Calculated properties

* monoclinic Y3CoTe (P21/m, no. 11): r2SCAN calculated band-gap energy 0.0 eV
* tetragonal Zr2PdNi3In2 (P-4m2, no. 115): GAM average DOS within approximately ±0.4 eV of the Fermi level 0.717 states/eV per atom
* monoclinic YSbS3 (P21/m, no. 11), Si_Sb center, substitution level 1/6: LDA total spin moment per cell 1 μ_B, maximum atom-resolved spin moment 0.423 μ_B
* tetragonal MoCo3Al2 (P4/mmm, no. 123), (101) surface, 7.9 Å slab: PET-OMat-S (machine-learned potential) E_surf 2.6 J/m2
* K2ZnTe2 (C2/c), neutral Te-on-Zn antisite, 30-atom cell: r2SCAN calculated maximum gap around the Fermi energy 1.179 eV, calculated gap between the highest occupied and lowest unoccupied levels 1.179 eV [measured: undoped K2ZnTe2 (Ibam): band gap 3.0 eV (powder, optical)]
* tetragonal HfPtPd2 (I4/mmm, no. 139), (100) surface, 9.9 Å slab: PBEsol E_surf 2.3 J/m2
* AuAg5Zn6 (Cmmm), Ga substituting for Zn (next to 6 Ag and 2 Au), 1 in 18: PBEsol average DOS within approximately ±0.4 eV of the Fermi level 0.237 states/eV per atom
* trigonal TaNb2WCo8 (P3m1, no. 156), Zr_Nb center (next to 12 Co, 1 Nb and 3 W), substitution level 1/6: r2SCAN+SOC average DOS within approximately ±0.4 eV of the Fermi level 1.392 states/eV per atom